Calculated properties

When BAlAs2 in No. 25 is calculated with r²SCAN, the lowest optical phonon frequency at Γ (imaginary shown as negative) is 78.99 cm^-1.

We ran PBEsol on Ga2Al2N3As in P3m1 (+3% biaxial strain in the (0001) plane, other dimensions held) (remark: without LO-TO splitting) and found that its highest phonon wavenumber at q = 0 (without LO–TO splitting) is 649 cm^-1.

When YSc2In3Se6 in No. 12 is calculated with PBEsol (remark: doubtful: it relaxed to a cell whose proportions differ from the given one's by over 8%), the mean atomic volume is 25.2 Å³/atom.

We ran evGW@r2SCAN on Hg2Tl4Cl3F in No. 21 and found that its theoretical band gap is 3.96 eV.

When MgCd4Se3Te2 in R3m is calculated with PBEsol (remark: without LO-TO splitting), the highest phonon wavenumber at q = 0 (without LO–TO splitting) is 259 cm^-1.

We ran PBEsol on In2Ga4NP4As in No. 1 (+1% biaxial strain in the (100) plane, other dimensions held) (remark: without LO-TO splitting) and found that its highest phonon wavenumber at q = 0 (without LO–TO splitting) is 520 cm^-1.

When GaAsO3 in No. 160 is calculated with SevenNet-0+D3(BJ) (machine-learned potential), the elastic stiffness c11 is 173.0 GPa, the elastic stiffness c12 is 106.8 GPa, the elastic stiffness c13 is 31.51 GPa, the elastic stiffness c33 is 115.8 GPa and the elastic stiffness c44 is 1.56 GPa.

Experimentally, Zn4La (Cmcm) has a formation enthalpy of -162 kJ/mol (give or take 0.031, at 298 K, by solution calorimetry in tin). When Zn4La in No. 139 is calculated with PET-MAD-S 1.6 (machine-learned potential), the ΔH_f is -0.32 eV/atom.